First-principles data

Task: estimate the GGA-PBEsol result for Co4GeSi3 in R3 (+3% biaxial strain in the (10-10) plane, other dimensions held).
Answer: energy relative to the unstrained structure 29.36 meV per atom and half-trace of the in-plane stress tensor (compression negative) 13.29 GPa

Task: estimate the r²SCAN result for YInN2 in P4/mmm, tetragonal (biaxially strained by +2% in the (001) plane).
Answer: DOS(E_F) 0.009 states/eV per atom, energy relative to the unstrained structure 9.939 meV per atom and half-trace of the in-plane stress tensor (compression negative) 5.757 GPa

Q: What does GGA-PBEsol give for HgZnS2 in R3m, rhombohedral (-2.4% (11-20) biaxial strain, out-of-plane dimension fixed)?
A: The average nearest-neighbor distance is 2.337 angstrom, the shortest Zn–neighbor distance in the first coordination shell is 2.272 angstrom and the maximum first-shell Zn–neighbour separation r_max is 2.347 angstrom.

Task: estimate the rev-vdW-DF2 result for GeSb2S2Te2 in R3m, rhombohedral (biaxially strained by +2% in the (0001) plane).
Answer: a-axis length 4.156 angstrom, unit-cell edge length c 38.57 angstrom, mass density 5.487 g/cm³, average nearest-neighbor distance 2.853 angstrom, shortest Te–neighbor distance in the first coordination shell 2.974 angstrom and maximum first-shell Te–neighbour separation r_max 3.292 angstrom

Q: What does GGA-PBE give for NbMoS2Se2 in P-6m2, hexagonal (remark: doubtful: it includes the strain energy of another functional's geometry)?
A: The E_f is -0.84 eV atom⁻¹.

Task: estimate the revPBE result for BC2As in Pmm2, orthorhombic (remark: doubtful: the gap is so narrow that the bands may be crossed or inverted).
Answer: calculated E_g (direct) 0.561 eV

Q: What does GGA-PBEsol give for CoAg3 in Pmm2, orthorhombic (+3% axial strain in the [100] direction)?
A: The total magnetic moment per atom is 0.41 μ_B/atom.

Q: What does GGA-PBE give for berlinite AlPO4 in P3121 (-1% biaxial strain in the (0001) plane)?
A: The energy relative to the unstrained structure is 0.778 meV per atom and the half-trace of the in-plane stress tensor (compression negative) is -0.693 GPa.

Q: What does PBE+U give for InVO2 in Fd-3m, cubic?
A: The calculated gap between occupied and unoccupied bands at the sampled k-points (may overestimate the band gap, reported as 0 below 0.1 eV) is 0.00 eV.

Task: estimate the PET-OMAD-S (machine-learned potential) result for ScPO4 (scandium(III) phosphate) in I-4, tetragonal.
Answer: cell volume per atom 21.7 Å^3/atom
Measurements on ScPO4 (I41/amd) find a volume of 10.43 Å³/atom (diffraction).

Q: What does WC give for Na2MgSn in P63/mmc, hexagonal (+2% axial strain in the [0001] direction) (remark: doubtful: so small a gap may close between the k-points)?
A: The calculated energy band gap is 0.02 eV.

Task: estimate the r²SCAN result for W4MoC5 in Cm, monoclinic (-1% axial strain in the [010] direction).
Answer: maximum first-shell W–neighbour separation r_max 2.206 angstrom and mean transverse strain ε_trans 0.199 %

Q: What does r²SCAN give for BaSrTi2O6 in Amm2?
A: The E_f is -3.43 eV atom⁻¹.

Q: What does GGA-PBEsol give for a 2D form of MoReS2Se2 (+1.5% in-plane uniaxial strain perpendicular to the shortest lattice vector)?
A: The a-axis length is 3.131 angstrom, the b-axis lattice constant is 5.632 angstrom, the average nearest-neighbor distance is 2.422 angstrom, the thickness between the outermost atoms is 3.418 angstrom, the shortest S–neighbor distance in the first coordination shell is 2.361 angstrom and the maximum first-shell S–neighbour separation r_max is 2.459 angstrom.

Task: estimate the rigid-ion Morse (force field) result for BaAl2TiO6 in P4/mmm, tetragonal.
Answer: elastic stiffness coefficient c11 176.0 GPa, elastic stiffness coefficient c12 243.8 GPa, elastic stiffness coefficient c13 128.2 GPa, elastic stiffness coefficient c33 298.8 GPa and elastic stiffness coefficient c44 6.21 GPa

Task: estimate the r²SCAN result for In4Se3S in P-6m2, hexagonal (remark: doubtful: it includes the strain energy of another functional's geometry).
Answer: energy per atom referenced to the P3m1 atomic arrangement 0.047 meV per atom